Calculated properties

At the PBEsol+DMFT level, CoTa [P4/mmm] (lattice fixed to that of TaPd) shows a calculated E_gap of 0.00 eV.

At the optB88-vdW level, GaInNb4C2 [P-6m2] (biaxially strained by -2.4% in the (0001) plane, cell otherwise fixed) shows a calculated E_gap of 0.00 eV.

At the DFT (PBEsol) level, Si2CN4 [Aea2] (+1% strain along [010], no Poisson relaxation) (remark: doubtful) shows an orientationally averaged effective hole mass (harmonic average) of 2.067 m_e.

At the r2SCAN-L level, W6TaNb2 [C2/m] (remark: doubtful: it includes the strain energy of another functional's geometry) shows an E_form of -0.07 eV/atom.

According to hybrid DFT (HSE06), GaInAs2 [Fd-3m] (remark: doubtful: it includes the strain energy of another functional's geometry) has an E − E(P4/mmm ordering) of -29.96 meV/atom.

According to rMS-RPBEl, Ru2Hf2C3 [C2/m] (+2.25% uniaxial strain along [001]) has a calculated E_gap of 0.00 eV.

At the rVV10 level, AsPTe3 [C2/m] (remark: doubtful: the gap is so narrow that the bands may be crossed or inverted) shows a calculated E_gap of 0.05 eV.

At the DFT (r2SCAN) level, VWO5 [C2/c] (remark: doubtful: it includes the strain energy of another functional's geometry) shows an E_form of -2.38 eV/atom.

According to optPBE-vdW, YCO [C2/m] has a calculated minimum vertical band gap of 3.163 eV.

According to DFT (r2SCAN), Ca5Ir3S12 [P-62m] has a mean density of states in a window of roughly ±0.4 eV centred on EF of 0.644 states/eV per atom.

At the CHGNet 0.3.0 (machine-learned potential) level, Ca2OS [Pmmn] shows a V/N of 19.5 Å3/atom.

According to DFT (PBEsol), Zr6CO2 [P-31m] has a single-crystal elastic constant C33 of 288.0 GPa, a single-crystal elastic constant C44 of 59.77 GPa, a Poisson's ratio from the Hill-averaged bulk and shear moduli of 0.319, a polycrystalline longitudinal sound velocity of 6.192 km/s, a transverse acoustic velocity vT in polycrystalline form of 3.193 km/s and a Debye temperature (elastic) of 424.3 K.

According to OFR2, CuSiF6 [R-3] has a mean density of states in a window of roughly ±0.2 eV centred on EF of 0.668 states/eV per atom, a degree of spin polarisation around EF of -100 % and a maximum local spin moment of 0.793 μB.

According to hybrid DFT (HSE06), Ni2BaGe [P6_3/mmc] has a mean density of states in a window of roughly ±0.2 eV centred on EF of 0.616 states/eV per atom.

According to HSE06+D3, CH3SiNO [Pnma] (+2% isotropic strain within the (001) plane) has a V/N of 13.4 Å3/atom.

According to PET-OMat-S+D3(BJ) (machine-learned potential), AlS2 [P-1] (lattice fixed to that of GaS2) (remark: doubtful: it relaxed to a cell whose proportions differ from the given one's by over 8%) has a Hill-averaged shear modulus GH of 14.39 GPa, a polycrystalline Young's modulus (Hill) of 35.10 GPa and a Poisson's ratio from the Hill-averaged bulk and shear moduli of 0.219.

At the hybrid DFT (HSE06) level, Nb6Sn2As [P-62m] shows a calculated E_gap of 0.00 eV.

At the WC level, TiMn2S4 [Cm] (+1.6% isotropic strain within the (001) plane) shows a mean density of states in a window of roughly ±0.2 eV centred on EF of 0.599 states/eV per atom, a degree of spin polarisation around EF of 2.40 % and a maximum local spin moment of 4.264 μB.

At the HSE12s level, Ni3Ag [I4/mmm] (remark: doubtful: the run may have ended in a false, metastable or unconverged electronic or spin state) shows a magnetization M of 0.62 μB/atom.

According to DFT (r2SCAN), AlNiFeTi [F-43m] (remark: doubtful) has a magnetization M of 0.25 μB/atom.

At the hybrid DFT (HSE06) level, Ag2Hg7 [P-31m] shows a V/N of 22.7 Å3/atom.

According to HSE06+BSE, SrGeS2O8 [R-3m] has a binding energy of the lowest Q = 0 exciton of 0.837 eV, an EX (lowest bright state) of 4.561 eV and a refractive index at 589 nm including excitonic effects of 1.946.

At the HSE06+D3 level, C28H12F4N4O2S2 [P-1] (at 1 GPa) (remark: doubtful) shows an electron band mass of 1.83 m_e.

According to DFT (r2SCAN), TiB2 [P6/mmm] (lattice fixed to that of CrB2) has a bulk modulus K of 353 GPa. In experiments on unstrained TiB2 (P6/mmm), the bulk modulus is 247.5 GPa.

At the hybrid DFT (HSE06) level, GaZn2PN4 [I-4] shows a V/N of 10.6 Å3/atom.

At the rVV10 level, FeGe2C6P6 [P-31m] shows a bulk modulus K of 29 GPa.

According to DFT (PBEsol), ZnPb4S3Se2 [I4mm] has a V/N of 25.1 Å3/atom.

According to DFT (LDA), MoV2Se6 [P-6m2] has a maximum local spin moment of 0.654 μB.

At the PBEsol+SOC level, GaPdRhNi [F-43m] shows a magnetization M of 0.20 μB/atom.

According to hybrid DFT (HSE06), YBaSe2Cl [P4/mmm] has an E_form of -2.21 eV/atom.

According to DFT (PBEsol), GaIn3AsSb3 [R3m] has a lattice parameter a of 4.465 Å, a c lattice constant of 43.81 Å, a ρ_calc of 5.628 g cm⁻³, a mean NN distance of 2.690 Å, a shortest As–neighbor distance in the first coordination shell of 2.636 Å and a maximum distance from As to its first-shell neighbors of 2.697 Å.

At the rVV10 level, C22H18N4O6S2 [P2_1/c] (uniaxial strain ∥ [100]: +1%) shows an orientationally averaged effective hole mass (harmonic average) of 3.724 m_e, an E_strained − E_unstrained of 0.107 meV/atom and a longitudinal stress in uniaxial tension (+) or compression (−) of 0.327 GPa.